Task: estimate the HSE06 result for Sr2RuPbO6 (P4/mmm).
Answer: net magnetization 0.22 μB per atom

Task: estimate the r2SCAN result for hexagonal C2Cr4GaNi (P-6m2) (+1.5% uniaxial deformation along [11-20], cell otherwise fixed).
Answer: DOS within ~0.2 eV of EF 0.972 states/eV per atom, ΔE vs. the undeformed cell 2.772 meV atom⁻¹ and uniaxial stress (+ tensile, − compressive) 5.549 GPa

Q: What does PBEsol give for tetragonal InP4ScY2 (I-4m2)?
A: The volume per atom is 20.9 Å³/atom.

Task: estimate the HSE06 result for rhombohedral ordered Mg0.5Cd0.5MnTe2 (R3m) (remark: not the ground state).
Answer: formation enthalpy -0.77 eV per atom

Q: What does r2SCAN give for trigonal Ag2BaMgO8P2 (P-3)?
A: The density ρ is 5.372 g/cm^3, the average nearest-neighbor distance ⟨dNN⟩ is 1.791 Å, the a is 5.301 Å, the cell parameter along the c axis is 7.206 Å and the mean P-site bond distance (CN = 4) is 1.543 Å.

Task: estimate the r2SCAN result for tetragonal CuO2Rb5Te (P4/mmm).
Answer: elastic modulus C33 43.14 GPa, elastic modulus C44 6.44 GPa, isotropic Poisson ratio (VRH) 0.314, longitudinal acoustic velocity (polycrystalline average) 3.093 km s⁻¹, polycrystalline transverse sound velocity 1.610 km s⁻¹ and θD from elastic constants 167.3 K

Q: What does PET-OMat-S (machine-learned potential) give for tetragonal HgPd6Pt (P4/mmm)?
A: The formation enthalpy is -0.07 eV per atom.

Task: estimate the HSE06+D3(BJ) result for tetragonal Bi4O12Zr3 (I4/mmm).
Answer: computed bandgap energy 2.20 eV

Task: estimate the r2SCAN result for tetragonal B2V3 (P4/mbm) (ε_biax = +1.6% in the (001) plane) (remark: doubtful: two programs disagree under PBEsol).
Answer: reflectivity R(λ = 589 nm) 53.78 %, 589 nm extinction coefficient 3.159 and 193 nm extinction coefficient 2.572

Task: estimate the HSE06 result for tetragonal CuF4Sr (I4/mcm).
Answer: largest local spin magnetic moment μ_spin 0.806 μ_B

Q: What does SG4 give for orthorhombic Bi2La (Cmce) (remark: doubtful: it includes the strain energy of another functional's geometry)?
A: The energy relative to the Cmcm phase is 39.70 meV atom⁻¹.

Task: estimate the PBEsol result for Ir2Ni2GeSi (P4mm).
Answer: formation enthalpy -0.35 eV per atom

Q: What does PBE0-1/3 give for monoclinic C30H18 (P21/c) (external pressure of 6 GPa)?
A: The computed bandgap energy is 3.92 eV.

Task: estimate the PBEsol result for cubic GeSbZr6 (Pm-3) (remark: without LO-TO splitting).
Answer: highest phonon wavenumber at q = 0 (without LO–TO splitting) 235 cm⁻¹

Q: What does PET-OMAD-S (machine-learned potential) give for LuAg4 (I4/m)?
A: The formation enthalpy is -0.18 eV per atom.

In experiments on unstrained As2CdSn (chalcopyrite, I-42d), the band gap is 0.26 eV (0 K).
Task: estimate the HSE06 result for chalcopyrite As2CdSn (+3% (001) biaxial strain, out-of-plane dimension fixed).
Answer: computed bandgap energy 0.00 eV

Task: estimate the HSE06+D3 result for triclinic C14H4Br10 (P-1) (external pressure of 3 GPa).
Answer: longest H–X distance (X = first-shell neighbor) 1.089 Å and volumetric strain -17.35 %

Q: What does PET-MAD-S 1.6 (machine-learned potential) give for orthorhombic Mo2NbSi2Zr (Pmn21)?
A: The formation enthalpy is -0.67 eV per atom.

Task: estimate the LDA result for tetragonal AuBa2Pt3Sn4 (P-4m2).
Answer: computed bandgap energy 0.00 eV

Task: estimate the HSE06 result for orthorhombic Au2GeS4Zn (Pmn21).
Answer: density ρ 6.073 g/cm^3, average nearest-neighbor distance ⟨dNN⟩ 2.272 Å, a 7.543 Å, cell length b 7.371 Å, cell parameter along the c axis 6.493 Å and mean Au-site bond distance (CN = 4) 2.619 Å

Q: What does SevenNet-l3i5 (machine-learned potential) give for tetragonal CoFeLa6Sn2 (I4mm) (remark: doubtful)?
A: The formation enthalpy is -0.38 eV per atom.

When SrS (Fm-3m) is measured, the band gap is 4.1 eV (298 K).
Task: estimate the HSE06 result for rock-salt SrS (Fm-3m).
Answer: computed bandgap energy 3.47 eV

Q: What does r²SCAN+rVV10 give for Li2BaSiO4 (I-42m) (remark: doubtful)?
A: The directionally averaged hole effective mass (harmonic mean) is 1.221 m0.

Task: estimate the MACE-MPA-0 (machine-learned potential) result for tetragonal Co2GeNi (P4/mmm) (remark: doubtful: it relaxed to a cell whose proportions differ from the given one's by over 8%).
Answer: formation enthalpy -0.12 eV per atom

Task: estimate the MACE-MPA-0 (machine-learned potential) result for trigonal ordered W0.75Mo0.25Mn2 (P3m1).
Answer: elastic modulus C44 90.92 GPa, isotropic Poisson ratio (VRH) 0.315, longitudinal acoustic velocity (polycrystalline average) 5.355 km s⁻¹, polycrystalline transverse sound velocity 2.784 km s⁻¹ and θD from elastic constants 399.0 K

Experimentally, O3V2 (R-3c) at ambient pressure has a volume of 9.88 Å³/atom (diffraction).
Q: What does PET-OMat-S (machine-learned potential) give for corundum-type O3V2 (external pressure of 3 GPa)?
A: The volume per atom is 10.6 Å³/atom.

Task: estimate the Stillinger-Weber (force field) result for monoclinic Cd5STe6Zn2 (Cm).
Answer: Hill-averaged shear modulus GH 22.44 GPa, Young's modulus E in the Hill approximation 58.48 GPa, isotropic Poisson ratio (VRH) 0.303, longitudinal acoustic velocity (polycrystalline average) 3.724 km s⁻¹, polycrystalline transverse sound velocity 1.979 km s⁻¹ and θD from elastic constants 209.9 K

Q: What does r2SCAN give for monoclinic Fe3Mn3Ni4Pt2 (P2/m)?
A: The net magnetization is 1.95 μB per atom.

Task: estimate the PBEsol result for tetragonal CrPd12Zn3 (P4/mmm).
Answer: softest optical mode frequency at q = 0 (negative if unstable) 54.10 cm⁻¹

Q: What does r2SCAN give for MnPt4Cd3 (Pmmm) (on the lattice of MnPt4Zn3)?
A: The average nearest-neighbor distance ⟨dNN⟩ is 2.647 Å and the mean Cd-site bond distance (CN = 12) is 2.747 Å.

Q: What does r²SCAN+rVV10 give for monoclinic Cl2OSe (P21/m) (external pressure of 2 GPa)?
A: The median photon energy of the optical transitions is 5.831 eV.

Task: estimate the MACE-MPA-0 (machine-learned potential) result for orthorhombic K2PdS2 (Cmc21).
Answer: formation enthalpy -0.91 eV per atom